At the MACE-MPA-0 (machine-learned potential) level, CdTlGaSe$_2$Te$_2$ [C2] shows a cell volume per atom of 33 Å³/atom.
At the r2SCAN level, LiBaAlSb$_2$ [I-4m2] shows a cell volume per atom of 28 Å³/atom.
At the PBEsol level, half-Heusler ScAuSn (at 6 GPa) shows a cell volume per atom of 21 Å³/atom. Measurements on ScAuSn (F-43m) at ambient pressure find a volume of 22.04 Å³/atom (diffraction).
At the r2SCAN level, MnCo$_2$FeN [P4/mmm] shows a cell volume per atom of 11 Å³/atom.
According to MS0, ordered Cs$_{0.5}$Na$_{0.5}$I [P4/nmm] has a cell volume per atom of 49 Å³/atom.
At the WC level, SnPbSe$_4$O$_{12}$ [P-1] shows a cell volume per atom of 16 Å³/atom.
At the vdW-DF3-opt1 level, ZnSc2ZrN4 [I-4] shows a cell volume per atom of 14 Å³/atom.
At the r2SCAN+D3(BJ)+SOC level, alpha-arsenic telluride (-4.5% uniaxial strain along [001]) shows a cell volume per atom of 28 Å³/atom. Experiment gives unstrained As2Te3 (C2/m) a volume of 28.35 Å³/atom (300 K, diffraction).
According to PET-OMat-S (machine-learned potential), TiMo$_2$Ni$_9$ [Fmmm] has a cell volume per atom of 12 Å³/atom.
According to PBEsol, SrGeF$_6$ (strontium hexafluorogermanate) [Fm-3m] (-1.2% biaxial strain in the (111) plane) has a cell volume per atom of 18 Å³/atom.
At the HSE06 level, Cs$_2$Na$_2$OAt$_2$ [I4/mmm] shows a cell volume per atom of 38 Å³/atom.
At the HSE06 level, HfTaNbSi$_6$ [P2] shows a cell volume per atom of 15 Å³/atom.